Calculated properties

According to DFT-PBE, ZrVC2 (space group C2/m) (-1.6% uniaxial strain along [100]) has a volume of 11.0 Å³/atom.
At the GFN1-xTB (tight binding) level, MoWSSe3 (space group P3m1) (+3% uniaxial strain along [0001]) (remark: doubtful: it relaxed to a cell whose proportions differ from the given one's by over 8%) shows a volume of 19.2 Å³/atom.
Experiment gives Mg2As2O7 (C2/m) a volume of 11.77 Å³/atom (diffraction). At the MACE-MPA-0+D3(BJ) (machine-learned potential) level, thortveitite-type Mg2As2O7 shows a volume of 12.1 Å³/atom.
According to DFT-PBE, Pb6O (space group P-31c) has a volume of 28.9 Å³/atom.
At the DFT-PBEsol level, RbLaHf2O6 (space group P4/mmm) shows a volume of 13.7 Å³/atom.
Experiment gives ZnTe (P63mc) a volume of 27.59 Å³/atom (diffraction). At the RPBE level, wurtzite ZnTe shows a volume of 30.5 Å³/atom.
According to PET-OMat-S (machine-learned potential), TaMo (space group Pm-3m) has a volume of 16.8 Å³/atom.
Measurements on KSrCO3F (P-6m2) find a volume of 16.07 Å³/atom (293 K, diffraction). At the revPBE+D3(BJ) level, KSrCO3F (space group P-6m2) shows a volume of 16.6 Å³/atom.
At the PBE+D3(BJ) level, TaMoS4 (space group P-6m2) shows a volume of 18.0 Å³/atom.
At the rev-vdW-DF2 level, Ga2SbBr (space group P-6m2) shows a volume of 30.0 Å³/atom.
At the DFT-r2SCAN level, AlBAsSb (space group R3m) (+0.75% biaxial strain in the (0001) plane) shows a volume of 21.5 Å³/atom.
As measured, BiFeO3 (R3c) has a volume of 12.47 Å³/atom (295 K, diffraction). At the SevenNet-l3i5 (machine-learned potential) level, rhombohedral BiFeO3 (space group R3c) shows a volume of 12.9 Å³/atom.